First-principles data

Ti2YN3 (space group I4/mmm, No. 139), pressure: 6 GPa by rMS-RPBEl → volume 11 Å³ per atom
In2Ga4PSb5 (space group P3m1, No. 156) by SG4 → volume 29 Å³ per atom
TiZrTe4 (space group C2/m, No. 12) by DFT (LDA) → volume 27 Å³ per atom
In4PN2Sb (space group Pm, No. 6) by DFT (r2SCAN) → volume 22 Å³ per atom
Al3NiHf2 (space group R-3m, No. 166) by rMS-RPBEl → volume 16 Å³ per atom
GeSi2 (space group Imma, No. 74), -2% biaxial strain parallel to (001) by PET-OMAD-S (machine-learned potential) → volume 20 Å³ per atom
Al2Ca3S6 (space group R3, No. 146) by DFT (LDA) → volume 23 Å³ per atom
SnFeLa3 (space group P4mm, No. 99) by PET-OMat-S (machine-learned potential) → volume 29 Å³ per atom
InCdTlI3Br3 (space group P1, No. 1) by MACE-MPA-0 (machine-learned potential) → volume 40 Å³ per atom
Cu2AlNi (space group I-4m2, No. 119) by MACE-MPA-0 (machine-learned potential) → volume 12 Å³ per atom
WCa2O5 (space group C2/c, No. 15) by DFT (PBEsol) → volume 13 Å³ per atom
RbPbSbBr2Cl4 (space group C2) by PET-MAD-S 1.6 (machine-learned potential) → volume 37 Å³ per atom
Ga2AlPAs2 (space group I-4m2, No. 119) by r2SCAN+D4 → volume 22 Å³ per atom
NiSrSeO6 (space group P312, No. 149) by DFT (r2SCAN) → volume 12 Å³ per atom
CuV5 (space group Cmmm, No. 65) by hybrid DFT (HSE06) → volume 13 Å³ per atom
GaPd2SrP (space group I4mm, No. 107) by DFT (r2SCAN) → volume 19 Å³ per atom
chalcopyrite SnMgAs2 (space group I-42d, No. 122) by DFT (LDA) → volume 27 Å³ per atom
Cs2AgAuTe2 (space group P-6m2), +1% uniaxial strain along [0001] by hybrid DFT (HSE06) → volume 38 Å³ per atom
RuV2 (space group P4/mmm, No. 123) by GAM → volume 13 Å³ per atom
Br (space group Fmmm, No. 69), pressure: 2 GPa by rVV10 → volume 30 Å³ per atom [measured: Br (Cmce) at ambient pressure: volume = 32.25 Å³/atom (80 K, diffraction)]
PbAgBr3 (space group Pm, No. 6), +2.4% biaxial strain parallel to (001) by DFT (PBEsol) → volume 36 Å³ per atom
Zn2Au3Mo (space group P4/mmm, No. 123) by DFT (LDA) → volume 15 Å³ per atom
YPd2Al (space group P63/mmc) by HSE03 → volume 19 Å³ per atom
Sc2CdGa (space group Fm-3m) by DFT (r2SCAN) → volume 20 Å³ per atom
PdZn2Ru (space group Cmmm, No. 65) by optPBE-vdW → volume 14 Å³ per atom
InAlBP3 (space group Pmn21) by r2SCAN+D3(BJ)-ATM → volume 19 Å³ per atom
TiAgNaRb2Se4 (space group C222, No. 21), pressure: 4 GPa by DFT (PBEsol) → volume 26 Å³ per atom
B5N2PAs2 (space group Cm, No. 8) by DFT (LDA) → volume 10 Å³ per atom
GaAlMg3Se6 (space group R3m, No. 160) by OFR2 → volume 24 Å³ per atom
ScOF (space group F-43m, No. 216) by B1WC → volume 11 Å³ per atom [measured: ScOF (P21/c): volume = 11.46 Å³/atom (diffraction)]
PtAl5 (space group I4/mcm) by DFT (r2SCAN) → volume 17 Å³ per atom
antifluorite Mg2Si, uniaxial [001] strain of -2.4% by PBEsol+D3(BJ) → volume 20 Å³ per atom [measured: unstrained Mg2Si (Fm-3m): volume = 21.22 Å³/atom (diffraction)]